{"formula": "RuIr", "sg": "R-3m", "case": "(11-20) surface, 4.1 Å film", "xc": "GGA-PBE", "WF [eV]": 4.66}
{"formula": "Ta2BP", "case": "(11-20) film, about 8 Å thick (on the ordered crystal's own axes), with C for the outermost B", "xc": "GGA-PBEsol", "WF [eV]": 4.26}
{"formula": "Hf3Sb", "sg": "P63/mmc", "case": "(0001) surface, 10.3 Å film", "xc": "GGA-PBE", "WF [eV]": 4.08}
{"formula": "Zn2NCl", "sg": "P3m1, trigonal", "case": "freestanding sheet, 2 layers thick", "xc": "DFT-LDA", "remark": "doubtful", "WF [eV]": 4.04}
{"formula": "TaWS4", "sg": "Cm, monoclinic", "case": "freestanding sheet, number of layers: 1", "xc": "PBE+D3(BJ)", "WF [eV]": 5.84}
{"formula": "vanadium diselenide (VSe2)", "sg": "P-3m1, trigonal", "case": "freestanding sheet, 4 layers thick", "xc": "GGA-PBE", "remark": "not the ground state; doubtful", "WF [eV]": 4.95, "experimental value": "VSe2 (P-3m1): work function = 5 eV (film, 1 layer, 300 K, synchrotron photoemission)"}
{"formula": "Ta2NbC3", "sg": "C2/m", "case": "(100) surface, 13.3 Å film", "xc": "optB88-vdW", "WF [eV]": 3.86}
{"formula": "fluorite-type lanthanum dihydride", "sg": "Fm-3m, cubic", "case": "(110) slab, film thickness 4.0 Å", "xc": "DFT-LDA", "WF [eV]": 2.41}
{"formula": "TaTiC2", "sg": "P4/mmm", "case": "(110) surface, 8.8 Å film", "xc": "GGA-PBE", "WF [eV]": 3.84}
{"formula": "nickel (Ni)", "case": "(111) slab, film thickness 12.2 Å", "xc": "DFT-LDA", "WF [eV]": 5.12, "experimental value": "work function = 5.3 eV ((111) face)"}
{"formula": "WMoSi4", "case": "(100) film, about 8 Å thick ({001} on the underlying tetragonal axes)", "xc": "GGA-PBE", "WF [eV]": 4.48}
{"formula": "NiPt", "sg": "R-3m, rhombohedral", "case": "(11-20) slab, film thickness 5.3 Å", "xc": "GGA-PBEsol", "WF [eV]": 4.79}
{"formula": "CaAg", "sg": "Cmcm, orthorhombic", "case": "(100) slab, film thickness 6.2 Å", "xc": "GGA-PBE", "WF [eV]": 3.27}
{"formula": "Pt2GeSi", "sg": "Pmn21", "case": "(100) surface, 7.3 Å film", "xc": "GGA-PBEsol", "WF [eV]": 4.86}
{"formula": "indium nitride (InN)", "case": "thin (110)-oriented layer, ≈8-Å-thick layer", "xc": "GGA-PBEsol", "WF [eV]": 4.51}
{"formula": "WC-type VN", "sg": "P-6m2", "case": "(11-20) surface, 5.5 Å film", "xc": "GGA-PBE", "WF [eV]": 4.08, "experimental value": "VN (Fm-3m): work function = 3.56 eV"}